Calculated properties

* tetragonal Au5InSi (P4/mmm): r²SCAN colour CIELAB (L*) 87, colour CIELAB (a*) 0.00, colour CIELAB (b*) 9, colour CIELAB (C*) 9
* monoclinic TlFeCl3 (thallium iron trichloride) (C2/c): r2SCAN+U+rVV10 volume 24.5 Å³ per atom
* C5H8Cl3GaN2 (C2/c): r2SCAN+rVV10 nearest neighbours (H–C) 1.08 Å, nearest neighbours (N–C) 1.35 Å, nearest neighbours (Ga–C) 1.98 Å, nearest neighbours (Ga–Cl) 2.17 Å
* orthorhombic SrGa3CmO7 (Cmm2): r²SCAN field gradient Vzz (Sr) -8.39 ×10²¹ V/m², field gradient's asymmetry (Sr) 0.42, quadrupole coupling size (Sr) 61.9 MHz, highest NQR line (Sr) 10.2 MHz
* triclinic FeTiO3 (iron(II) titanate) (P1): r2SCAN+U elastic constant (C11) 316 GPa, elastic constant (C12) 168 GPa, elastic constant (C13) 122 GPa, elastic constant (C22) 310 GPa, elastic constant (C23) 118 GPa, elastic constant (C33) 251 GPa
* C8H12O4 (P-1): r2SCAN+rVV10 volume 8.1 Å³ per atom; vs experimental value: volume = 8.70 Å³/atom (296 K, diffraction)
* orthorhombic GeTi (Cmcm): r²SCAN colour CIELAB (L*) 74, colour CIELAB (a*) 3, colour CIELAB (b*) 7, colour CIELAB (C*) 8
* orthorhombic K2ZrF6 (potassium hexafluorozirconate) (Cmcm): r2SCAN shifted to the HSE06 gap refractive index at 589 nm (along a) 1.52, refractive index at 589 nm (along b) 1.50, refractive index at 589 nm (along c) 1.50; vs experimental value: K2ZrF6 (monoclinic, C2/c): refractive index = 1.465 (at 589 nm, single value listed for a biaxial crystal), refractive index = 1.455 (at 589 nm)